DFT results

| compound | space group | system | functional | remark | result | experimental value |
|---|---|---|---|---|---|---|
| ceria (CeO$_2$) | Fm-3m, No. 225 | +0.5% biaxial strain in the (111) plane | r2SCAN | - | energy relative to the unstrained cell 0.350 meV/atom; mean in-plane stress, positive in tension 1.178 GPa | - |
| WTi$_2$C$_3$ | Cm, No. 8 | - | r2SCAN | - | density of states within about 0.2 eV of the Fermi level 0.409 states/eV per atom; Drude plasma energy (mean over directions) 1.775 eV; resistivity times mean free path, ρλ (mean over directions) 35.44 10⁻¹⁶ Ω m² | - |
| Hf$_2$SnAs$_3$ | P-4m2, No. 115 | - | LDA | - | density of states within about 0.2 eV of the Fermi level 0.317 states/eV per atom | - |
| Pt$_7$Ni | Fm-3m, No. 225 | +1% biaxial strain in the (001) plane | r2SCAN | - | volume 15 Å³ per atom | - |
| AlNbO$_4$ | Cmmm, No. 65 | - | LDA | - | volume 10 Å³ per atom | - |
| AsSCl | P63mc | - | rev-vdW-DF2 | - | hole mass (harmonic mean over directions) 0.990 m_e; shear modulus (Hill average) 16.27 GPa; Young's modulus (Hill average) 41.17 GPa; elastic constant C11 83.94 GPa; elastic constant C12 30.89 GPa | - |
| NbW2CN2 | Amm2 | - | PBEsol+DMFT | - | largest lasting moment of a d shell in the paramagnet 0.027 μB; largest instantaneous moment of a d shell 1.631 μB; mass enhancement of the quasiparticles 1.014 | - |
| ZrNbMoIr | F-43m | - | optB88-vdW | - | density of states within about 0.2 eV of the Fermi level 0.470 states/eV per atom; mean Fermi velocity 3.487 10⁵ m/s | - |
| NbTaMo$_4$ | Cmmm, No. 65 | +3% shear strain between [100] and [001] | PET-OMat-S (machine-learned potential) | - | energy relative to the unstrained cell 5.586 meV/atom; shear stress 3.619 GPa | - |
| MnSi4 | Im-3m | on the lattice of MnGe4 | HSE06 | - | density of states within about 0.2 eV of the Fermi level 0.361 states/eV per atom; spin polarisation near the Fermi level 21.11 %; largest spin moment on one atom 3.607 μB | - |
| Mg2SiGeSb4 | I-4 | - | r2SCAN | - | lowest optical phonon at the zone centre (negative if imaginary) 52.34 cm⁻¹ | - |
| CaPdO$_3$ | Cmcm, No. 63 | - | TPSS | doubtful: it includes the strain energy of another functional's geometry | energy of formation -1.5 eV per atom | - |
| ZnGa3Al4 | Imm2 | - | HSE06 | - | calculated band gap 0.0 eV | - |
| Pd$_2$NiSi$_6$ | P-3m1, No. 164 | - | PBEsol | - | lowest optical phonon at the zone centre (negative if imaginary) 42.27 cm⁻¹; resistivity from phonons at 300 K (in the basal plane) 20.29 μΩ cm; resistivity from phonons at 300 K (along c) 27.63 μΩ cm; electron-phonon coupling constant λ 0.477; electrons' mean free path at 300 K 6.946 nm | - |
| Au$_2$SnSb | R-3m, No. 166 | +1.5% biaxial strain in the (11-20) plane, other dimensions held | HSE06 | without LO-TO splitting | top optical phonon 108 cm⁻¹ | - |
| Ta$_5$Ru | Cmmm, No. 65 | - | PBEsol | - | lowest optical phonon at the zone centre (negative if imaginary) 104.3 cm⁻¹; electron-phonon coupling constant λ 0.429; electrons' mean free path at 300 K 7.116 nm | - |
| CuGaC$_4$N$_4$ | P-43m, No. 215 | +1.5% uniaxial strain along [111] | r2SCAN | - | lattice constant a 5.813 Å; density 2.007 g/cm³; mean distance to the nearest neighbour 1.311 Å; shortest distance from Cu to its first shell of neighbours 1.924 Å; longest distance from Cu to its first shell of neighbours 1.929 Å; mean transverse strain -0.704 % | unstrained CuGaC4N4 (P-43m): a = 5.729 Å (X-ray powder diffraction) |
| Cr$_2$MoCo | Fm-3m, No. 225 | - | SCAN+rVV10 | doubtful | net moment 0.8 μB per atom | - |
| Cs4Pt2S2TeSe | Cm | - | PBEsol | - | energy of formation -0.9 eV per atom | - |
| Hf2MoSb | P4/mmm | - | rVV10 | - | volume 21 Å³ per atom | - |
| NaBiHf$_2$O$_6$ | R3, No. 146 | - | PBEsol | - | energy of formation -2.7 eV per atom | - |
| AlPTe$_3$Se | P1, No. 1 | - | r2SCAN+rVV10 | - | volume 31 Å³ per atom | - |
| thortveitite-type In$_2$Ge$_2$O$_7$ | C2/m, No. 12 | - | LDA | - | calculated smallest direct gap 1.998 eV | band gap = 4.43 eV |
| RbPbTlBr$_6$ | P312, No. 149 | -0.75% biaxial strain in the (11-20) plane | PBEsol+D3 | doubtful: it relaxed to a cell whose proportions differ from the given one's by over 8% | calculated smallest direct gap 1.365 eV | - |
| Cs4BeBi2 | R-3m | - | PBEsol | doubtful | static permittivity 9 | - |
| Hg3Zn3Se4Te2 | Cm | - | r2SCAN+D3(BJ) | - | hole mass (harmonic mean over directions) 0.120 m_e | - |
| WPt$_5$ | P-62m, No. 189 | at 3 GPa | CHGNet 0.3.0 (machine-learned potential) | without LO-TO splitting | top optical phonon 146 cm⁻¹ | - |
| Ta$_2$Nb$_7$ | C2/m, No. 12 | +2% biaxial strain in the (100) plane | optB88-vdW | - | calculated band gap 0.0 eV | - |
| ThO$_2$ | Fm-3m, No. 225 | - | HSE06 | - | calculated smallest direct gap 6.263 eV | band gap = 5.5 eV (approximate) |
| InAlBi$_2$ | P-4m2, No. 115 | - | r2SCAN | - | volume 35 Å³ per atom | - |
| ScAuAg | I4mm, No. 107 | - | SevenNet-l3i5 (machine-learned potential) | - | volume 19 Å³ per atom | - |
| pyrophyllite dehydroxylate (Al$_2$Si$_4$O$_{11}$) | - | +1.5% uniaxial strain along [010], other dimensions held | r2SCAN+D3(BJ) | without LO-TO splitting | top optical phonon 1128 cm⁻¹ | - |